| formula | system | theory | V/N [A^3/atom] | experiment |
|---|---|---|---|---|
| chalcopyrite AgInSe$_{2}$ | -1% biaxial strain in the (001) plane | DFT-LDA | 26.5 | unstrained AgInSe2 (I-42d): volume = 27.00 Å³/atom (diffraction) |